Computed values

In3AlAs4 (Cc) by HSE06@PBE → calculated bandgap energy 0.8 eV
Pb3ZrTi2O9 (Cmm2), at 7.5 GPa by HSE06 → calculated bandgap energy 3.4 eV
ZnMgO2 (P-4m2), +2% equibiaxial strain in (001) by HSE06@PBE → calculated bandgap energy 3.6 eV [experiment: Mg0.5Zn0.5O (alloy): band gap = 4.5 eV (film, metastable solid solution)]
Ag3Ru7 (P-6m2), at the lattice parameters of Ru7Rh3 by PBEsol → calculated bandgap energy 0.0 eV
GaCuSi (P4/nmm) by revPBE → calculated bandgap energy 0.0 eV
Li2NaRbO2 (Pmn21), +2.4% uniaxial deformation along [001], cell otherwise fixed by PBE+D4 → calculated bandgap energy 1.6 eV
SnO2 (tin dioxide) (P63mc), +4.5% equibiaxial strain in (0001) by GW (G₀W₀@PBE) → calculated bandgap energy 1.1 eV [experiment: unstrained SnO2 (phase not stated): band gap = 3.6 eV (macroscopic bulk)]
B2 rubidium chloride, +1% biaxial strain in (110), no Poisson relaxation by HSE06@PBE → calculated bandgap energy 6.3 eV [experiment: unstrained RbCl (NaCl type, Fm-3m): band gap = 8.2 eV]
GaIn3Se2S2 (P3m1), -4.5% equibiaxial strain in (0001) by PBE+D3(BJ) → calculated bandgap energy 1.1 eV
double perovskite cesium sodium yttrium chloride by PBE → calculated bandgap energy 5.1 eV
Ga5As3Sb2 (Cm), -2.4% equibiaxial strain in (001) by PBE → calculated bandgap energy 0.2 eV [experiment: GaAs0.6Sb0.4 (alloy, F-43m): band gap = 0.95 eV (298 K, E0 transition; flash-evaporated films and bulk samples, optical measurement)]
MnAuSb (F-43m), on the lattice of MnPtSb by vdW-DF-cx → calculated bandgap energy 0.0 eV
BiCu2Ag (F-43m), at the lattice parameters of AgCu2Sn by PBEsol → calculated bandgap energy 0.0 eV
La3Al (Pm-3m) by r2SCAN+D3(BJ) → calculated bandgap energy 0.0 eV [experiment: band gap = 0 eV (a metal, no gap)]
Pb2ZrTiO6 (PZT 50/50) (P4/mmm) by r2SCANh → calculated bandgap energy 2.7 eV
GaInSSe (R3m), +3% uniaxial deformation along [11-20], cell otherwise fixed by HSE06@PBE → calculated bandgap energy 1.2 eV
MoSeTe (R3m), +2% biaxial strain in (0001), no Poisson relaxation by GLLB-SC → calculated bandgap energy 0.9 eV
Zr2SrBaO6 (Amm2), sheared by +3.38% between the [100] and [010] axes by GW (G₀W₀@PBE) → calculated bandgap energy 4.6 eV
NaLiClBr (R3m) by GW (G₀W₀@PBE) → calculated bandgap energy 7.0 eV
Al3Ga2Sb5 (Cm), -1.5% equibiaxial strain in (001) by PBEsol+D3 → calculated bandgap energy 0.7 eV
Cd2SSe (Pmn21), sheared by +1.2% between the [100] and [010] axes by LDA → calculated bandgap energy 0.6 eV
Cu11Ag3Co2 (P3m1) by PBEsol → calculated bandgap energy 0.0 eV
wurtzite indium phosphide by HSE06 → calculated bandgap energy 1.1 eV [experiment: InP (P63mc): band gap = 1.42 eV (nanostructure, 300 K, photoluminescence)]
SnHfSi2O8 (P2), -1% equibiaxial strain in (010) by r2SCAN → calculated bandgap energy 4.4 eV
Sn2S3Se (Pmc21), -2% [010] uniaxial strain by LDA → calculated bandgap energy 0.5 eV
WNbS4, two-dimensional (2D) nanosheet, biaxial strain ε_∥ = +3.6% by LDA (VWN) → calculated bandgap energy 0.0 eV
Ag6Cl5I (Cmmm) by PBE → calculated bandgap energy 0.7 eV
GaBCO, sheet by HSE06 → calculated bandgap energy 2.8 eV
Sn2S2SeTe (P3m1), at the lattice parameters of Mo2S2SeTe by r2SCAN+rVV10 → calculated bandgap energy 0.0 eV
ZnSO4 (F-43m) by PBE → calculated bandgap energy 4.0 eV
VGaC2 (Cm) by HSEsol → calculated bandgap energy 0.7 eV
Al2NiCo (P21), -2% [100] uniaxial strain by r2SCAN → calculated bandgap energy 0.0 eV